DFT results

OsPtBe2 (space group Fm-3m)
functional: DFT (PBE)
volume: 11.2 Å³ per atom

Li4Bi4Cu2S9 (space group R-3m)
functional: r²SCAN+D4
volume: 20.6 Å³ per atom

ScWO4 (space group Cmmm)
functional: r²SCAN+U
volume: 11.7 Å³ per atom

Heusler LuNi2Sn (space group Fm-3m)
functional: DFT (PBE)
volume: 16.5 Å³ per atom
expt.: volume 15.97 Å³/atom (diffraction)

Li3Mn2O5 (space group P-1)
functional: r²SCAN+U
volume: 8.6 Å³ per atom

NaMnH3 (space group Pm-3m)
functional: r2SCAN meta-GGA
volume: 9.7 Å³ per atom

MnNb2S4 (space group Pnnm)
functional: r²SCAN+rVV10
volume: 17.5 Å³ per atom

Ba3Nb2O8 (space group C2/c)
functional: HSE06 hybrid DFT
volume: 17.5 Å³ per atom
expt.: Ba3Nb2O8 (R-3m): volume 17.29 Å³/atom (diffraction)